HISS gives Na3ErCl6 [P21/c] a largest local magnetic moment (spin contribution) of 2.986 Bohr magnetons.

TASK gives Y6IrO12 [R-3, No. 148] a largest local magnetic moment (spin contribution) of 1.745 Bohr magnetons.

r2SCAN+D3(BJ) gives a free-standing 2D crystal of ZrVTe4 [P2/m, No. 10] (thickness of 2 layers) a largest local magnetic moment (spin contribution) of 1.819 Bohr magnetons.

PBEsol predicts that NiTiO3 [R3c, No. 161] (remark: not the ground state) has a largest local magnetic moment (spin contribution) of 1.510 Bohr magnetons. Experimentally, NiTiO3 (trigonal, R-3) has an ordered moment of 2.2 μB (for Ni, 4.2 K).

HSE06 predicts that the (110) surface of NbMnIrAl [F-43m] (10.7 Å film) has a largest local magnetic moment (spin contribution) of 4.222 Bohr magnetons.

PBEsol+SOC gives MnAlSi(010) [Pnma, No. 62] (d_slab = 4.5 Å) (remark: doubtful) a largest local magnetic moment (spin contribution) of 2.759 Bohr magnetons and a maximum absolute local orbital moment of 0.024 Bohr magnetons.

MS-B86bl gives NiTcBr6 [P-31m, No. 162] (remark: doubtful: the run may have ended in a false, metastable or unconverged electronic or spin state) a largest local magnetic moment (spin contribution) of 1.461 Bohr magnetons.

TM predicts that LiMnO2 [Fddd, No. 70] has a largest local magnetic moment (spin contribution) of 3.503 Bohr magnetons. As measured, LiMnO2 (Pmmn) has an ordered moment of 3.69 μB (for Mn, 11 K, neutron powder diffraction).

PBEsol predicts that NpFe2Si2(100) [I4/mmm, No. 139] (d_slab = 7.8 Å) (remark: doubtful: the result may have an error that comes from the set-up or the analysis) has a largest local magnetic moment (spin contribution) of 3.352 Bohr magnetons.

r2SCAN+rVV10 gives CoPbO6At(11-20) [P312, No. 149] (d_slab = 7.8 Å) a largest local magnetic moment (spin contribution) of 1.086 Bohr magnetons.

HSE03 gives Cs2VF4(100) [I4/mmm, No. 139] (d_slab = 6.3 Å) (remark: not the ground state) a largest local magnetic moment (spin contribution) of 2.440 Bohr magnetons.

r2SCAN+D3(BJ)-ATM gives CaCu3Sn4O12 [Im-3, No. 204] a largest local magnetic moment (spin contribution) of 0.675 Bohr magnetons.

HSE12s predicts that Pd3Bi2MnO8 [P-1] has a largest local magnetic moment (spin contribution) of 2.973 Bohr magnetons.

r²SCAN gives a gold substitutional on silver in RhAgF6 [R-3, No. 148] (1 in every 4 substituted) a largest local magnetic moment (spin contribution) of 0.870 Bohr magnetons.

HSE06 gives the (11-20) surface of KCrSeTe [R3m] (3.9 Å film) a largest local magnetic moment (spin contribution) of 3.322 Bohr magnetons.

sX-LDA predicts that V2FeS4 [C2/m, No. 12] has a largest local magnetic moment (spin contribution) of 3.735 Bohr magnetons.

HSE06 predicts that an antimony substitutional on tungsten in WCrO4 [Cmmm, No. 65] (1 in every 4 substituted) (remark: not the ground state) has a largest local magnetic moment (spin contribution) of 2.610 Bohr magnetons.

r²SCAN gives a neutral fluorine-site vacancy (site 3 of 5) in BaAgF5 [P-1, No. 2] (28 atoms/cell) (remark: doubtful: a label or description may not fit the structure that was computed) a largest local magnetic moment (spin contribution) of 0.571 Bohr magnetons.

mTASK gives wolframite-type NiMoO4 (remark: not the ground state) a largest local magnetic moment (spin contribution) of 1.717 Bohr magnetons. Experimentally, NiMoO4 (C2/m) has an ordered moment of 1.62 μB (for Ni, 1.5 K, neutron powder diffraction).

BEEF-vdW gives a sheet of FeGeOSe [Pca21] (2 layers) (remark: not the ground state; doubtful: the cells may differ in a second way, such as a distortion that only some of them made, so their differences needn't come from the stated change) a largest local magnetic moment (spin contribution) of 3.461 Bohr magnetons.

HSE06 gives MgInVCl6 [P312, No. 149] a largest local magnetic moment (spin contribution) of 1.913 Bohr magnetons.

r²SCAN gives the (110) surface of MnO2 [I4/m] (20.6 Å film) (remark: not the ground state) a largest local magnetic moment (spin contribution) of 2.689 Bohr magnetons.

r²SCAN gives a lithium substitutional on lead in PbTi3O7 [P2_1/m, No. 11] (1 in every 4 substituted) a largest local magnetic moment (spin contribution) of 0.200 Bohr magnetons.

PBEsol predicts that CdVO3 [Pnma, No. 62] has a largest local magnetic moment (spin contribution) of 0.742 Bohr magnetons.

AM05+U gives FrCuCl3 [C2/c] a largest local magnetic moment (spin contribution) of 0.561 Bohr magnetons.

HSE06 gives Ca3FeN3(110) [Cmcm, No. 63] (d_slab = 12.8 Å) a largest local magnetic moment (spin contribution) of 2.771 Bohr magnetons.

r²SCAN predicts that Ag2Cu3F8 [C2/m] has a largest local magnetic moment (spin contribution) of 0.779 Bohr magnetons.

rVV10+U+SOC gives a vanadium substitutional on selenium in Li4SeO5 [C2/c, No. 15] (1 in every 4 substituted) (remark: doubtful: the result may owe much to the strain of another method's geometry) a largest local magnetic moment (spin contribution) of 0.380 Bohr magnetons.

r²SCAN gives Ag2MnCr2S6(010) [C2/m, No. 12] (d_slab = 10.2 Å) a largest local magnetic moment (spin contribution) of 3.299 Bohr magnetons.

r²SCAN predicts that a platinum substitutional on iridium in Rb3IrO4 [I4/mmm, No. 139] (1 in every 4 substituted) has a largest local magnetic moment (spin contribution) of 0.973 Bohr magnetons.

PBEsol gives kaliochalcite (KH3Cu2S2O10) a largest local magnetic moment (spin contribution) of 0.649 Bohr magnetons.

PBEsol predicts that a (11-20) film of PtNiO2 (about 7 Å thick (on the ordered crystal's own axes), with Cr for the outermost Ni) (remark: doubtful: the result may have an error that comes from the set-up or the analysis) has a largest local magnetic moment (spin contribution) of 2.233 Bohr magnetons.